DFT results

MS0 run on wurtzite MgTe, uniaxial strain ∥ [11-20]: -4.5% finished: atomic volume = 33 A^3/atom; vs experimental value: unstrained MgTe (P63mc): volume = 33.00 Å³/atom (diffraction)
DFT (PBEsol) run on ZrPd8 in I4/mmm, tetragonal finished: density of electronic states g(E) within roughly 0.2 eV on either side of the Fermi level = 0.934 states/eV per atom, GH = 68.86 GPa, isotropic Young's modulus in the Voigt–Reuss–Hill (VRH) scheme = 185.1 GPa, elastic constant C11 = 313.8 GPa, elastic constant C12 = 110.5 GPa, elastic constant C13 = 170.9 GPa
PET-OMat-S (machine-learned potential) run on CaN6 in P21/m finished: E_f = -0.2 eV/atom; vs experimental value: CaN6 (Fddd): formation enthalpy = 3.5 kcal/mol (298 K)
PET-OMat-S (machine-learned potential) run on Cr3Fe3Ge2 in R32 finished: elastic constant C44 = 92.79 GPa, Poisson's ratio νH in the Hill approximation = 0.293, polycrystalline longitudinal sound velocity = 5.796 km/s, transverse sound velocity vt of the polycrystalline aggregate = 3.135 km/s, Debye temperature from elastic wave velocities = 456.8 K
GFN1-xTB (tight binding) run on InAl7N2P6 in Pmm2, orthorhombic finished: atomic volume = 20 A^3/atom
DFT (PBEsol) run on NbRu5Si4 in P4/mmm finished: density of electronic states g(E) within roughly 0.2 eV on either side of the Fermi level = 0.389 states/eV per atom
HSE06 hybrid DFT run on Ca3SiO in Pnma, +0.5% biaxial strain in the (010) plane finished: calculated band-gap energy = 0.6 eV; vs experimental value: unstrained Ca3SiO (Pnma): band gap = 0.87 eV (powder, diffuse reflectance)
CHGNet 0.3.0 (machine-learned potential) run on YGe2TaO8 in I-4m2, +3% uniaxial strain along [001] finished: ΔE vs. the undeformed cell = 9.420 meV/atom, uniaxial stress (tension positive) = 8.246 GPa
r2SCAN+D3(BJ) run on BiOF in R-3m, +3% shear strain between [1-100] and [0001] finished: effective mass of electrons = 0.53 mₑ
r2SCAN meta-GGA run on InScZnO4 in R3m, rhombohedral, biaxial ε∥ = +1%, (0001) plane finished: ΔE vs. the undeformed cell = 2.387 meV/atom, average of the two in-plane principal stresses (tension taken as positive) = 3.154 GPa
DFT (PBEsol) run on Ni5S in C2/m finished: density of electronic states g(E) within roughly 0.2 eV on either side of the Fermi level = 1.187 states/eV per atom, GH = 68.81 GPa, isotropic Young's modulus in the Voigt–Reuss–Hill (VRH) scheme = 185.9 GPa, Poisson's ratio νH in the Hill approximation = 0.351, polycrystalline longitudinal sound velocity = 5.917 km/s, transverse sound velocity vt of the polycrystalline aggregate = 2.835 km/s
DFT (PBEsol) run on Al2SbBi in R-3m, rhombohedral finished: E_f = 0.1 eV/atom
MACE-MPA-0 (machine-learned potential) run on FeIr4In3 in P4/mmm, tetragonal, lattice parameters set to FeIr4Al3 values finished: GH = 98.18 GPa, isotropic Young's modulus in the Voigt–Reuss–Hill (VRH) scheme = 274.6 GPa, elastic constant C11 = 671.4 GPa, elastic constant C12 = 238.4 GPa, elastic constant C13 = 437.3 GPa, elastic constant C33 = 481.2 GPa
r2SCAN+rVV10 run on Na2SrBe2F8 in R-3m, rhombohedral, applied [11-20]–[1-100] shear of +3.6% finished: effective mass of electrons = 0.56 mₑ
r2SCAN+rVV10+SOC run on In7GaP5Sb3 in R3m, rhombohedral (remark: doubtful: the gap is so narrow that the bands may be crossed or inverted) finished: calculated Eg (direct) = 0.068 eV
PET-MAD-S 1.6 (machine-learned potential) run on HfPd2Cu in I4/mmm, tetragonal finished: GH = 64.29 GPa, isotropic Young's modulus in the Voigt–Reuss–Hill (VRH) scheme = 170.0 GPa, elastic constant C11 = 206.5 GPa, elastic constant C12 = 154.0 GPa, elastic constant C13 = 115.2 GPa, elastic constant C33 = 252.8 GPa
DFT (PBEsol) run on Cs2HgSe2 in C2/m, monoclinic finished: harmonic mean of the directional hole effective masses = 0.777 mₑ
MGGAC run on TiW2Mn in P4/nmm finished: optical reflectivity at a wavelength of 589 nm = 54.05 %, refractive index at a wavelength of 589 nm = 4.056, optical extinction coefficient at a wavelength of 589 nm = 3.122, refractive index at a wavelength of 193 nm = 1.301, optical extinction coefficient at a wavelength of 193 nm = 3.082
PBEsol+DMFT run on TiAsS4 in P2/m finished: maximum dynamically screened moment of a d shell in the paramagnetic state = 0.087 Bohr magnetons, max. instantaneous d moment = 1.452 Bohr magnetons, ratio of the quasiparticle effective mass to the band mass = 1.048
MACE-MPA-0 (machine-learned potential) run on BaAg4Se3 in Cmcm, orthorhombic finished: GH = 4.91 GPa, isotropic Young's modulus in the Voigt–Reuss–Hill (VRH) scheme = 14.11 GPa, Poisson's ratio νH in the Hill approximation = 0.436, polycrystalline longitudinal sound velocity = 2.550 km/s, transverse sound velocity vt of the polycrystalline aggregate = 0.857 km/s, Debye temperature from elastic wave velocities = 99.26 K
DFT (PBEsol) run on InCuFe2S4 in I-42m, tetragonal finished: E_f = -0.4 eV/atom
r2SCAN meta-GGA run on chalcopyrite CuBSe2 in I-42d finished: atomic volume = 17 A^3/atom
r2SCAN meta-GGA run on Ba2MnB2O6 in C2/m, spins ferromagnetic finished: a-axis lattice constant = 9.505 Å, unit cell dimension b = 5.354 Å, c lattice constant = 6.363 Å, mass per unit volume = 5.214 g/cm^3, average nearest-neighbor distance = 1.705 Å, lattice angle β of the conventional cell = 118.4 deg
r2SCAN meta-GGA run on S in P3121, trigonal finished: lowest zone-centre optic mode frequency (negative when imaginary) = 93.99 1/cm
HSE12s run on La5Cd2Sn in I4/mcm, tetragonal, biaxial ε∥ = -1.2%, (001) plane finished: atomic volume = 33 A^3/atom
r2SCAN meta-GGA run on Sn3Ge7C2 in Cm, monoclinic finished: mass per unit volume = 5.881 g/cm^3, average nearest-neighbor distance = 2.265 Å, a-axis lattice constant = 15.78 Å, unit cell dimension b = 3.315 Å, c lattice constant = 9.636 Å, lattice angle β of the conventional cell = 95.53 deg
DFT (PBEsol) run on RhSiS in P21/c, monoclinic finished: density of electronic states g(E) within roughly 0.4 eV on either side of the Fermi level = 0.178 states/eV per atom
DFT (PBEsol) run on Co7Fe in Imm2, orthorhombic finished: degree of spin polarisation around EF = -53.06 %, largest on-site spin moment = 2.418 Bohr magnetons
DFT-LDA run on AuPbSb in F-43m, on the lattice of AuSnSb finished: calculated band-gap energy = 0.0 eV
AM05 run on Cs2H2SSe in P-1, triclinic (remark: doubtful) finished: harmonic mean of the directional hole effective masses = 1.136 mₑ
DFT (PBEsol) run on Na2CuSnCl6 in R3, rhombohedral finished: elastic constant C33 = 49.91 GPa, elastic constant C44 = 13.08 GPa, Poisson's ratio νH in the Hill approximation = 0.348, polycrystalline longitudinal sound velocity = 4.034 km/s, transverse sound velocity vt of the polycrystalline aggregate = 1.947 km/s, Debye temperature from elastic wave velocities = 227.7 K
DFT-LDA run on Mn2Au3 in I4/mmm, tetragonal, biaxial ε∥ = +2%, (001) plane finished: density of electronic states g(E) within roughly 0.2 eV on either side of the Fermi level = 0.494 states/eV per atom, degree of spin polarisation around EF = -32.74 %, largest on-site spin moment = 3.591 Bohr magnetons, ΔE vs. the undeformed cell = 6.121 meV/atom, average of the two in-plane principal stresses (tension taken as positive) = 3.398 GPa